When an orthorhombic Nb14S5(100) slab [Pnma] is calculated with r2SCAN meta-GGA, the work function is 4.2 eV.

We ran r2SCAN+rVV10 on wurtzite mercury telluride [P63mc] and found that its volume is 35 Å³ per atom. When HgTe (F-43m) is measured, the volume is 33.50 Å³/atom (diffraction).

We ran HSE06 hybrid DFT on tetragonal ZnAl2GeN4 [I-42m] and found that its calculated least direct gap is 4.23 eV.

When the (10-14) surface of ZrTaC2 [R-3m] is calculated with RPBE, the adsorption energy of O by RPBE is 0.166 eV.